First-principles data

| Formula | Symmetry | Case | expt. | Method | Remark | Result |
|---|---|---|---|---|---|---|
| Ac3BiTe3 | R3c | - | - | HSE06 with spin-orbit coupling | - | difference between the direct and fundamental band gaps (HSE06+SOC) 0.00 eV; E_g(HSE06) − E_g(HSE06+SOC) 0.39 eV |
| YMn2GaZr2N6 | Cm | (131) surface | - | r2SCAN | may be polar | surface energy γ 1.48 J/m² |
| NiPdGe | P4/nmm | - | - | r2SCAN | - | E_form -0.44 eV/atom |
| metaboric acid | Cc, #9 | - | HBO2 (P21/c): volume 8.79 Å³/atom (183 K, diffraction) | r2SCAN+rVV10 | - | atomic volume 6.7 Å^3/atom |
| TaVO₃F₄ | Cc, #9 | - | - | HSE06 | - | calculated band gap E_g 4.74 eV |
| LaYH4 | P4/nmm | - | - | r2SCAN | - | shear modulus G 46 GPa; E 114 GPa |
| Nb₂Ni₃P₄ | P2₁/m, #11 | - | - | r2SCAN+rVV10 | - | crystal density 6.54 g/cm^3; E_hull (compound itself excluded from the hull) 35 meV per atom; atomization energy per atom 5.49 eV/atom; electronic density of states at the Fermi level N(E_F) 0.53 per eV per atom |
| ScTi₃Sb₄ | R3̄m, #166 | - | - | r2SCAN+rVV10 | - | atomic volume 22.6 Å^3/atom |
| CuGa₂ | Fm3̄m, #225 | - | - | r2SCAN | - | bulk modulus B 92 GPa |
| potassium cyanide | P1, #1 | - | - | an optimally tuned hybrid | - | calculated band gap E_g 5.59 eV |
| Mn₂FeS₃(112) | I4̄m2, #119 | - | - | r2SCAN | may be polar | surface energy γ 0.95 J/m² |
| AlMo₃O₆ | R32, #155 | - | - | r2SCAN | - | atomic volume 10.0 Å^3/atom |
| Sc₂W | P4/nmm, #129 | - | - | r2SCAN | the magnetic order is undecided | net spin moment 0.58 μB per atom |
| TbInZrS₅ | Pnma, #62 | - | - | r2SCAN | - | E_form -1.61 eV/atom |
| c-trizirconium tetranitride | I4̄3d, #220 | - | Zr3N4 (Pnma): Young's modulus 171.5 GPa (film, mean of five paired hardness and modulus readings) | r2SCAN | - | shear modulus G 110.1 GPa; E 278 GPa |
| Sc₃Ge₂ | Cmme, #67 | - | - | r2SCAN | - | net spin moment 0.00 μB per atom |